Within hybrid DFT (HSE06), AgSnTeI [P3m1] is found to have a calculated band gap of 1.34 eV.

rhombohedral CsTl3I4 [R-3m] was studied in Pollmann-Büttner model on r2SCAN, with the ions' screening, where its binding energy of the direct exciton with the ions' screening equals 0.1344 eV and its radius of the direct exciton with the ions' screening equals 8.1 Å.

Within DFT (r2SCAN), hexagonal CaZnPH [P63mc] is found to have a net moment of 0.00 μB per atom.

Within DFT (r2SCAN), cubic SrMgTl2 [Fm-3m] is found to have an energy of formation of -0.32 eV per atom.

Within hybrid DFT (HSE06), orthorhombic TlSn2Se2Cl [Pmn21] is found to have a calculated band gap of 1.03 eV.

Within r2SCAN+U, rhombohedral Mn2FeSbO6 [R3] is found to have a net moment of 0.50 μB per atom. Experimentally, Mn2FeSbO6 (ilmenite-type, Fe/Sb disordered, R-3) has a saturation moment per atom of 0.435 μB (ceramic, 10 K, SQUID magnetometry).

CaGa2P2 [P63/mmc] was studied in r2SCAN+rVV10, where its mean electron mass equals 0.35 electron masses.

cubic BaPtSn3 [Pm-3m] was studied in DFT (r2SCAN), where its volume equals 30.8 Å³ per atom.